{"compound": "hexagonal KZnAs", "space_group": "P6̄m2", "method": "r²SCAN+rVV10", "calculated energy gap [eV]": 0.75}
{"compound": "orthorhombic AgIO₃", "space_group": "P2₁2₁2₁", "measured": "AgIO3 (Pca21): band gap 3.4 eV (approximate value)", "method": "HSE06", "calculated energy gap [eV]": 4.12}
{"compound": "rhombohedral RbTl₄Cl₅", "space_group": "R3̄m", "method": "HSE06", "calculated energy gap [eV]": 3.46}
{"compound": "SrRh4Si4", "space_group": "P42/nmc", "method": "r2SCAN", "calculated energy gap [eV]": 0.00}
{"compound": "tetragonal PbSe", "space_group": "I4₁/a", "measured": "PbSe (phase not stated): band gap 0.26 eV (300 K, thermal band gap)", "method": "r²SCAN+rVV10", "calculated energy gap [eV]": 1.32}
{"compound": "TlSbSe2", "space_group": "P-1", "measured": "TlSbSe2 (monoclinic, P21): band gap 0.82 eV (single crystal)", "method": "HSE06", "calculated energy gap [eV]": 1.40}
{"compound": "tetragonal ScOs₂Ga₅", "space_group": "I4/mmm", "method": "r2SCAN", "calculated energy gap [eV]": 0.00}
{"compound": "monoclinic LiBO₂", "space_group": "Pc", "measured": "LiBO2 (P21/c): optical gap 7.56 eV (vacuum-UV transmission cutoff)", "method": "r²SCANh", "calculated energy gap [eV]": 7.14}
{"compound": "Ti4Co4Be2Si5", "space_group": "I4/mmm", "method": "r2SCAN", "calculated energy gap [eV]": 0.00}
{"compound": "rhombohedral HfTa₃O₆", "space_group": "R3̄", "method": "HSE06", "calculated energy gap [eV]": 2.07}
{"compound": "orthorhombic Sr(N₃)₂", "space_group": "Fddd", "method": "HSE06", "calculated energy gap [eV]": 4.97}
{"compound": "hexagonal TaZnCN", "space_group": "P6₃mc", "method": "HSE06", "calculated energy gap [eV]": 0.89}
{"compound": "monoclinic Cs₇Fe₂Cl₁₁", "space_group": "C2/m", "method": "r²SCAN+U+rVV10", "calculated energy gap [eV]": 2.79}
{"compound": "monoclinic CsAs₃F₁₀", "space_group": "P2₁/m", "method": "r2SCAN", "calculated energy gap [eV]": 4.96}
{"compound": "orthorhombic CsRbHgCl₄", "space_group": "Ama2", "system": "start: r²SCAN", "method": "GW (G0W0 from r²SCAN)", "calculated energy gap [eV]": 5.88}
{"compound": "monoclinic K₂TiS₃", "space_group": "C2/c", "method": "PBE", "calculated energy gap [eV]": 1.20}
{"compound": "orthorhombic Cs₇Fe₂F₁₁", "space_group": "Cmmm", "method": "r²SCAN+U", "calculated energy gap [eV]": 3.29}
{"compound": "tetragonal Mn₂OSe", "space_group": "P4/mmm", "method": "HSE06", "calculated energy gap [eV]": 2.00}
{"compound": "wurtzite CdSe", "space_group": "P6₃mc", "measured": "band gap 1.74 eV (α, 298 K)", "method": "PBE", "calculated energy gap [eV]": 0.54}
{"compound": "tetragonal CsAcNb₂O₇", "space_group": "P4/mmm", "method": "HSE06", "calculated energy gap [eV]": 3.16}
{"compound": "rhombohedral AgF₃", "space_group": "R3̄c", "method": "HSE06", "calculated energy gap [eV]": 2.15}
{"compound": "PtSn2S6", "space_group": "P-31m", "method": "r²SCAN+rVV10", "calculated energy gap [eV]": 1.73}
{"compound": "trigonal Sc₂CBr₂", "space_group": "P3̄m1", "method": "r²SCAN+rVV10", "calculated energy gap [eV]": 0.97}
{"compound": "rhombohedral LiYSe₂", "space_group": "R3̄m", "system": "start: r²SCAN", "method": "GW (G0W0 from r²SCAN)", "calculated energy gap [eV]": 2.99}
{"compound": "triclinic Hf(AsO₄)Cl", "space_group": "P1̄", "method": "HSE06", "calculated energy gap [eV]": 4.81}
{"compound": "tetragonal Cs₃AgF₆", "space_group": "I4/mmm", "method": "HSE06", "calculated energy gap [eV]": 2.05}
{"compound": "monoclinic NaSbSe₂", "space_group": "P2/c", "measured": "NaSbSe2 (Fm-3m): band gap 1.3 eV (298 K, approximate)", "method": "G0W0 with spin-orbit coupling", "calculated energy gap [eV]": 1.41}
{"compound": "orthorhombic KBaMg₃As₃", "space_group": "Pmmn", "method": "HSE06", "calculated energy gap [eV]": 1.15}
{"compound": "orthorhombic Cs₂AuSF", "space_group": "Cmcm", "method": "HSE06", "calculated energy gap [eV]": 2.60}
{"compound": "TlMgScF6", "space_group": "F-43m", "method": "r²SCAN0", "calculated energy gap [eV]": 7.22}
{"compound": "Lu2BeB2O7", "space_group": "P-421m", "method": "HSE06", "calculated energy gap [eV]": 7.12}
{"compound": "Sr2BN2(N3)", "space_group": "C2/m", "method": "DD-RSH-CAM with spin-orbit coupling", "calculated energy gap [eV]": 4.99}